Calculated properties

## Si₅C₃Ge₂ [No. 119], (001) biaxial strain, ε = +0.8%
SevenNet-l3i5 (machine-learned potential) results
remark: doubtful: it relaxed to a cell whose proportions differ from the given one's by over 8%
elastic strain energy: 0.644 meV per atom
average in-plane stress (tensile positive): 0.906 GPa

## NbZrTiO₆ [No. 156]
PBEsol results
net magnetization: 0.1 Bohr magnetons per atom

## Li₄Ti₂PbSiO₁₀ [No. 115]
SevenNet-l3i5 (machine-learned potential) results
remark: without LO-TO splitting
highest phonon wavenumber at q = 0 (without LO–TO splitting): 855 cm-1

## HfSi5N8 [R-3m]
PET-OMat-S (machine-learned potential) results
lowest zone-center optical phonon frequency (negative if imaginary): 110.0 cm-1

## CaAg₄As₂ [No. 166]
MACE-MPA-0 (machine-learned potential) results
lowest zone-center optical phonon frequency (negative if imaginary): 57.41 cm-1

## SnSi4C5 [P3m1]
PET-OMAD-S (machine-learned potential) results
c44: 115.9 GPa

## fluorite-type cobalt disilicide, (001) biaxial strain, ε = -0.5%
MACE-MPA-0 (machine-learned potential) results
average volume per atom: 13 A^3/atom
lab value: unstrained CoSi2 (Fm-3m): volume 12.87 Å³/atom (diffraction)

## AlBiFe₂O₆ [No. 146]
r2SCAN+rVV10 results
density of states at the Fermi level: 0.566 states/eV per atom
spin polarization P close to the Fermi level: -100 %
largest atomic spin magnetic moment: 3.906 Bohr magnetons

## NiAs-type manganese selenide
PBE results
remark: doubtful: the gap is so narrow that the bands may be crossed or inverted
computed direct band gap: 0.508 eV
lab value: MnSe (F-43m): band gap 3.4 eV (film)

## Pb2ZrTiO6 [Pmm2], +3.6% biaxial strain in the (001) plane
SevenNet-l3i5 (machine-learned potential) results
average volume per atom: 15 A^3/atom

## MnPtPdNi [No. 47], strained +1.8% in shear between [001] and [100]
LDA results
electronic DOS in a window of about ±0.2 eV centered on the Fermi energy: 1.096 states/eV per atom
average band velocity magnitude at EF: 2.820 10⁵ m/s
spin polarization P close to the Fermi level: 18.86 %
largest atomic spin magnetic moment: 3.294 Bohr magnetons

## zinc telluride (ZnTe)
GW (G0W0@PBE) results
computed direct band gap: 2.144 eV
lab value: band gap 2.39 eV (2 K)